Crystal; Symmetry; Case; Method; Remark; Result; experiment
Co₂HfIr₂Tl₂Zr; P4̄m2, no. 115; -; MACE-MPA-0 (machine-learned potential); -; formation energy -0.2 eV/atom; -
Cu₄Pd; P4₂/m, no. 84; -1.2% (001) biaxial strain; r²SCAN; -; "lattice constant a 5.768 Å; lattice constant c 7.319 Å; density 9.837 g/cm³; mean distance to the nearest neighbour 2.530 Å; shortest distance from Pd to its first shell of neighbours 2.551 Å; longest distance from Pd to its first shell of neighbours 2.693 Å"; unstrained Cu4Pd (P42/m): a = 5.826, c = 7.328 Å (diffraction)
Cs₂I₆Th; Fm3̄m, no. 225; -; r²SCAN; without LO-TO splitting; highest zone-center phonon 148 cm-1; -
GeTaY; P4/nmm, no. 129; -; MACE-MPA-0 (machine-learned potential); -; volume 22 Å³/atom; -
Co₂Cu₂Ti₃; I4/mmm, no. 139; at p = 3 GPa; GGA-PBEsol; -; "lattice constant a 2.964 Å; lattice constant c 20.14 Å; density 7.294 g/cm³; mean distance to the nearest neighbour 2.510 Å; shortest distance from Co to its first shell of neighbours 2.486 Å; longest distance from Co to its first shell of neighbours 2.964 Å"; -
C3H6N8; P-1; -; DSH; -; computed band gap 7.0 eV; -
Al2B4As3PSb2; Cm; +1.5% uniaxial strain along [010]; HSE; -; "longest distance from Sb to its first shell of neighbours 2.277 Å; mean transverse strain -0.260 %"; -
C₈H₂Cl₄O₄; C2/m, no. 12; at p = 3 GPa; HSE06+D3; -; volume 13 Å³/atom; -